Simulation summary

| Formula | Symmetry | Case | Theory | Remark | Result | lab value |
|---|---|---|---|---|---|---|
| 3C-SiC | F-43m | neutral C interstitial, 54-atom cell | LDA | doubtful: the moment doesn't fit the electron count, so bands are partly filled on this k-mesh | net spin magnetisation per cell 0.953 μ_B; largest on-site spin moment 0.099 μ_B | - |
| Sc2AlAs3 | Immm | - | PBEsol | - | density of electronic states g(E) within roughly 0.2 eV on either side of the Fermi level 0.184 states/eV per atom | - |
| barium monoferrite (BaFe2S4) | - | neutral iron vacancy, 28 atoms per supercell | r²SCAN | - | theoretical largest energy gap near the Fermi level 0.357 eV; theoretical energy gap between occupied and unoccupied states 0.078 eV | - |
| RhRu9 | P-6m2 | ruthenium-site palladium (site 4 of 5), 11.1% Pd doping | r²SCAN | - | density of electronic states g(E) within roughly 0.4 eV on either side of the Fermi level 0.913 states/eV per atom | - |
| GeSbScSe4 | R3m | freestanding sheet, N = 2 layers | PBE+D3(BJ) | doubtful | ionization energy 4.92 eV | - |
| molybdenum disulphide | - | sulfur-site chlorine in a sheet, sublattice concentration 1/24 | r²SCAN | - | substitutional energy 1.16 eV | - |
| ordered Hf0.5Zr0.25Ti0.25Te2 | P2/m | - | r2SCAN+rVV10 | doubtful: the average over energy may be far from the value at the Fermi level itself, and can even change the other way | density of electronic states g(E) within roughly 0.4 eV on either side of the Fermi level 0.285 states/eV per atom | - |
| Mo2O9W | Cmmm | - | PBE | - | θD from elastic constants 630.1 K | - |
| ordered Ba0.5Sr0.5TiO3 | Cm | - | PBE | - | unit cell dimension a 5.677 Å; lattice parameter b 5.657 Å; cell parameter along the c axis 8.021 Å; ρ 5.373 g cm⁻³; average nearest-neighbor distance ⟨dNN⟩ 2.054 Å; average distance d_avg from Sr to the 12 nearest atoms 2.806 Å | - |
| CrMo3C2N2 | P-6m2 | (11-20) surface, 4.2 Å film | PBE | doubtful | density of electronic states g(E) within roughly 0.2 eV on either side of the Fermi level 0.681 states/eV per atom | - |
| MgO4Sc2 | Fd-3m | - | PBEsol | - | ρ 3.558 g cm⁻³; average nearest-neighbor distance ⟨dNN⟩ 2.048 Å; unit cell dimension a 8.730 Å; average distance d_avg from Mg to the 4 nearest atoms 2.025 Å | - |
| Ge7SiSn4 | P3m1 | neutral antisite tin on the germanium sublattice (site 1 of 7), relative to the pure elements, supercell of 36 atoms | PBEsol | - | defect formation enthalpy ΔHf 0.27 eV | - |
| (110)-oriented PtYZn surface | I4mm | film 9.9 angstroms in thickness | PBEsol | - | average nearest-neighbor distance ⟨dNN⟩ 2.713 Å; geometric slab thickness excluding atomic radii 7.747 Å; minimum atomic pair distance r_min 2.560 Å | - |
| PtPdS4 | P2/m | sheet, 1 layer | PBE+D3(BJ) | - | cleaving energy 0.61 J/m² | - |
| dibarium nitride | R-3m | - | r²SCAN | - | density of electronic states g(E) within roughly 0.2 eV on either side of the Fermi level 0.525 states/eV per atom; average Fermi velocity 3.152 10⁵ m/s | - |
| germanium | - | - | GFN1-xTB (tight binding) | - | density of electronic states g(E) within roughly 0.4 eV on either side of the Fermi level 0.060 states/eV per atom; arithmetic mean of the Voigt and Reuss shear moduli 33.70 GPa; VRH Young's modulus 87.04 GPa; C11 104.9 GPa; C12 51.75 GPa; C44 39.52 GPa | shear modulus 54.5 GPa (isotropic aggregate from single-crystal elastic data), Young's modulus 128 GPa, C11 129.2 GPa (diamond, single crystal), C12 48.3 GPa (single crystal, 300 K), C44 67.1 GPa (diamond structure) |